Within DFT-r2SCAN, InScCu4 (F-43m, cubic) is found to have an atomic volume of 14 Å^3/atom. orthorhombic nickel monogermanide ([001] axis strained uniaxially by -1%) was studied in r2SCAN+rVV10, where its atomic volume equals 13 Å^3/atom. Measurements on unstrained NiGe (Pnma) find a volume of 13.40 Å³/atom (diffraction).